Simulation summary

According to hybrid DFT (HSE06), LaPtBiO6 (P312) has a calculated bandgap of 2.95 eV.
At the DFT (PBEsol) level, TiIrAl5 (P4/mmm) shows a heat of formation of -0.53 eV per atom.
At the DFT (r2SCAN) level, InAl2P2Sb (No. 119) shows a heat of formation of -0.43 eV per atom.
According to rev-vdW-DF2, ordered AuPSe0.5S1.5 (No. 1) (remark: doubtful: it includes the strain energy of another functional's geometry) has a mixing energy relative to AuPS2 and AuPSe2 in the Cm structure of 10.48 meV atom⁻¹.
At the optB86b-vdW level, hafnium platinum sulfide (HfPt2S6) (No. 148) shows a heat of formation of -0.84 eV per atom.
At the DFT (PBEsol) level, MgAu5Al intermetallic (No. 123) shows a compression modulus of 129 GPa.
At the OFR2 level, CuAl5 intermetallic (No. 164) shows an average DOS within approximately ±0.2 eV of the Fermi level of 0.409 states/eV per atom.
According to hybrid DFT (HSE06), ordered K0.25Rb0.75ClF (No. 38) (+3.6% [001]/[100] shear strain) has a min. optical phonon freq. at Γ (imag. as negative) of 48.44 cm-1.
According to WC, ScAu4In intermetallic (No. 65) has a calculated bandgap of 0.00 eV.
According to hybrid DFT (HSE06), Hg6SeSTe4 (No. 5) has a ρ of 7.835 g/cc, a mean NN distance of 2.557 Å, a cell parameter a of 21.40 Å, a cell parameter along the b axis of 4.828 Å, a lattice constant c of 7.875 Å and a conventional unit-cell parameter β of 108.1 deg.
According to DFT (PBEsol), K2NiF4-type Ca2SiO4 (I4/mmm) (+3% biaxial strain in the (100) plane) has an average volume per atom of 11.0 Å3/atom. As measured, unstrained Ca2SiO4 (P21/c) has a volume of 12.24 Å³/atom (diffraction).
At the GFN1-xTB (tight binding) level, cubic indium nitride (+0.8% biaxial strain parallel to (001)) (remark: without LO-TO splitting) shows an ω_max(Γ) of 421 cm-1. As measured, InN (F-43m) has a highest zone-centre phonon of 457 cm⁻¹ (film, Raman scattering).